Simulation summary

With GFN1-xTB (tight binding), we obtain for Ga7AlN8 in Cm (P = 4 GPa) a mean atomic volume of 12 Å^3/atom.
Calculations on RbIn2TiCl6 in R3 ((0001)-plane biaxial strain: +1.5%) with MACE-MPA-0 (machine-learned potential) yield a mean atomic volume of 33 Å^3/atom.
With OFR2, we obtain for MgIrRuCoC in Pmmm a mean atomic volume of 12 Å^3/atom.
Calculations on C10H7F2N3O in P-1 (P = 0.5 GPa) with rVV10 yield a mean atomic volume of 10 Å^3/atom. In experiments on C10H7F2N3O (P-1) at ambient pressure, the volume is 10.66 Å³/atom (294 K, diffraction).
With rev-vdW-DF2, we obtain for α-N in Pa-3 (P = 4 GPa) a mean atomic volume of 15 Å^3/atom.
With r2SCAN, we obtain for HgSnSe in P4/nmm a mean atomic volume of 28 Å^3/atom.
With rev-vdW-DF2, we obtain for Sr2Pb4O4BrCl3 in P1 ((001)-plane biaxial strain: -3%) a mean atomic volume of 24 Å^3/atom.
Calculations on MgPdPtGe2 in I-4m2 with r2SCAN yield a mean atomic volume of 18 Å^3/atom.
Calculations on MnCo4Ni4 in I4/mmm with HSE06 (remark: doubtful) yield a mean atomic volume of 12 Å^3/atom.
Calculations on Lu3CuSiSe7 in P63 with PBEsol yield a mean atomic volume of 21 Å^3/atom.
With rev-vdW-DF2, we obtain for Mo2SSe3 in Pm a mean atomic volume of 20 Å^3/atom.
Calculations on Sb2InSn in P4/mmm with HSE06 yield a mean atomic volume of 28 Å^3/atom.
With HSE06, we obtain for Zn2Cd3S3Se2 in R3m a mean atomic volume of 25 Å^3/atom.
Calculations on Ag in Fm-3m ((111)-plane biaxial strain: -1.5%) with PBEsol+D3(BJ) (remark: doubtful: the k-mesh, or the interpolation on it, may be too coarse) yield a mean atomic volume of 16 Å^3/atom. Experimentally, unstrained Ag (Fm-3m) has a volume of 17.05 Å³/atom (293 K, diffraction).
With PBEsol, we obtain for LaNi4Sb2 in R-3m a mean atomic volume of 17 Å^3/atom.
With r2SCAN, we obtain for MgPb4SSe4 in I4/m ((001)-plane biaxial strain: +1%) a mean atomic volume of 28 Å^3/atom.
Calculations on YCuZnIn2 in I4mm with PET-OMat-S (machine-learned potential) yield a mean atomic volume of 21 Å^3/atom.
Calculations on Ni2InBi in P4mm with LDA yield a mean atomic volume of 17 Å^3/atom.
With MACE-MPA-0 (machine-learned potential), we obtain for V4AuAlGe2 in P-6m2 a mean atomic volume of 15 Å^3/atom.
Calculations on FePt5 in Cmmm (ISPIN = 1) with PBEsol yield a mean atomic volume of 14 Å^3/atom.
With r2SCAN, we obtain for Pt3CuGe6 in R-3m a mean atomic volume of 18 Å^3/atom.
With PET-OMAD-S (machine-learned potential), we obtain for Co3NiIn12 in Amm2 (at 1.5 GPa) a mean atomic volume of 20 Å^3/atom.
Calculations on NiCuAl3 in Imm2 with PBEsol yield a mean atomic volume of 13 Å^3/atom.
Calculations on BaCa2Sn in Cmcm (+0.8% biaxial strain in the (001) plane) with r2SCAN yield a mean atomic volume of 40 Å^3/atom.
With GFN1-xTB (tight binding), we obtain for diamond-cubic Ge a mean atomic volume of 24 Å^3/atom. When it is measured, the volume is 22.64 Å³/atom (298 K, diffraction).
With PET-OMat-S (machine-learned potential), we obtain for HfNiGa in P-62m ((0001)-plane biaxial strain: +1.5%) a mean atomic volume of 16 Å^3/atom.
With r2SCAN, we obtain for Sc2N3 in P-3m1 a mean atomic volume of 12 Å^3/atom.
With HSE06, we obtain for TaW7 in C2/m (ε_[100] = -0.8%, uniaxial) a mean atomic volume of 16 Å^3/atom.
With r2SCAN, we obtain for La2IrIn8 in P4/mmm (ε_[110] = -2%, uniaxial) a mean atomic volume of 25 Å^3/atom. When unstrained La2IrIn8 (P4/mmm) is measured, the volume is 24.79 Å³/atom (293 K, diffraction).
With PBEsol, we obtain for InAl6P7 in R3m (-2% uniaxial strain along [11-20]) a mean atomic volume of 21 Å^3/atom.
With r2SCAN, we obtain for ScNbBi in I4/mmm a mean atomic volume of 22 Å^3/atom.
Calculations on Pb2ZrO2Se2 in I4/mmm (ε_[110] = +3%, uniaxial) with r2SCAN+SOC yield a mean atomic volume of 21 Å^3/atom.